Within PET-OMat-S (machine-learned potential), the (010) surface of CoNiAl2 (Pmc21) (4.9 Å film) is found to have a surface energy of 1.4 J/m².
Mo3Nb2 (C2/m, #12) was studied in DFT (PBE), where its volume per atom equals 17 A^3/atom.
Within DFT-LDA, a sheet of Hg3AsSe4I (P63mc, #186) (2 monolayers) is found to have a calculated bandgap of 1.2 eV. Measurements on bulk Hg3AsSe4I (P63mc) find a band gap of 2.13 eV (optical absorption).
A sheet of Bi2Sb2Se3Te3 (Pm) (1 layer) was studied in r²SCAN+D3(BJ) (remark: doubtful), where its EA equals 4.3 eV.
Within MACE-MPA-0 (machine-learned potential), a neutral O vacancy (site 5 of 10) in In4AsPO10 (P1) (32-atom cell, from the pure elements) is found to have a formation energy E_f of 2.6 eV.
Within DFT (PBE), the Ta_{Ti} defect in Al2Pt2CoTi (Amm2, #38) (1 out of 6) is found to have a substitutional energy of 0.9 eV.
The neutral Ge_{i} defect in hexagonal-diamond Ge (48-atom cell, μ_i = μ_i(pure element)) was studied in vdW-DF-cx (remark: doubtful: it includes the strain energy of another functional's geometry), where its formation energy E_f equals 3.3 eV.
A sheet of Janus PtSSe (P3m1, #156) (2 monolayers) was studied in optB88-vdW (remark: doubtful), where its EA equals 5.5 eV.
The (110) surface of RuRh2CoAl4 (P4mm) (4.2 Å film) was studied in r2SCAN meta-GGA, where its work function equals 4.8 eV.
Within PET-OMAD-S (machine-learned potential), wurtzite CdS (P63mc) is found to have an elastic stiffness c44 of 14.49 GPa, a ν_VRH of 0.374, a longitudinal wave speed c_L in a polycrystal of 4.121 km/s, a transverse elastic wave velocity in the polycrystal of 1.851 km/s and a Debye temperature from elastic wave velocities of 213.3 K. When it is measured, the C44 is 15.04 GPa (wurtzite), the Poisson's ratio is 0.38 (hexagonal, polycrystal, 293 K), the longitudinal speed of sound is 4.5 km/s (single crystal, 300 K, piezoelectrically active mode), the transverse speed of sound is 1800 m/s (hexagonal, class 6mm, piezoelectrically stiffened shear mode v4D) and the Debye temperature is 215 K (wurtzite, calorimetric, low-temperature limit).
Within DFT (PBEsol), chalcopyrite ZnSiAs2(1 1 0) surface (d_slab = 4.0 Å) is found to have a surface energy of 0.6 J/m².
TlCu2S2(1 0 1) surface (I4/mmm, #139) (d_slab = 7.1 Å) was studied in DFT (PBEsol), where its average distance from each atom to its closest neighbor equals 2.406 Å, its extent of the slab's atomic coordinates along the surface normal equals 6.233 Å and its minimum atomic pair distance r_min equals 2.178 Å.
The (10-10) surface of wurtzite CdSe (P63mc) (3.7 Å film) was studied in DFT (PBEsol), where its EA equals 3.9 eV. Experiment gives CdSe (P63mc) an electron affinity of 4.95 eV (approximate value).
Within DFT (PBEsol), TiGe2O6(0 0 1) surface (C2, #5) (d_slab = 17.3 Å) is found to have an EA of 4.3 eV.
Within MEAM (force field), the neutral C_{i} defect in cubic diamond (C) (32-atom cell, μ_i = μ_i(pure element)) is found to have a formation energy E_f of 6.6 eV.
Within DFT (PBEsol), W2Ta(1 0 0) surface (Fmmm, #69) (d_slab = 4.8 Å) (remark: doubtful: the cells may differ in a second way, such as a distortion that only some of them made, so their differences needn't come from the stated change) is found to have an average distance from each atom to its closest neighbor of 2.545 Å, an extent of the slab's atomic coordinates along the surface normal of 3.007 Å and a minimum atomic pair distance r_min of 2.497 Å.
Within DFT (PBE), ordered Mg0.5Zn0.5O(1 1 0) surface (P4/mmm, #123) (d_slab = 10.6 Å) (remark: doubtful: it includes the strain energy of another functional's geometry) is found to have a surface energy of 0.6 J/m².
Within r2SCAN meta-GGA, NaSbTe2(11-20) surface (P3m1, #156) (d_slab = 10.4 Å) (remark: doubtful: the cells may differ in a second way, such as a distortion that only some of them made, so their differences needn't come from the stated change) is found to have an EA of 4.3 eV.
A neutral Ge-on-Pd antisite in IrPdGe (P4/nmm) (24-atom cell, from the pure elements) was studied in MACE-MPA-0 (machine-learned potential) (remark: doubtful: the cell's symmetry or starting geometry may have kept it from a lower structure), where its formation energy E_f equals -0.1 eV.
AlCuNi(0 1 0) surface (Cm, #8) (d_slab = 5.5 Å) was studied in r2SCAN meta-GGA, where its work function equals 4.3 eV.
GaInAlSb3 (P1, #1) was studied in PET-OMAD-S (machine-learned potential), where its longitudinal wave speed c_L in a polycrystal equals 3.800 km/s, its transverse elastic wave velocity in the polycrystal equals 2.073 km/s and its Debye temperature from elastic wave velocities equals 220.1 K.
Within DFT-LDA, the (100) surface of β-AlGaO3 (C2/m) (17.7 Å film) is found to have an EA of 4.4 eV.
Sb2S3 (Pnma, #62) was studied in DFT-LDA (remark: doubtful: it includes the strain energy of another functional's geometry), where its formation energy per atom equals -0.4 eV/atom. In experiments on Sb2S3 (Pnma), the formation enthalpy is -141.8 kJ/mol, or -0.2939 eV/atom (298 K).
Cu3InO2(0001) surface (R-3m, #166) (d_slab = 13.0 Å) was studied in DFT (PBEsol), where its EA equals 4.0 eV.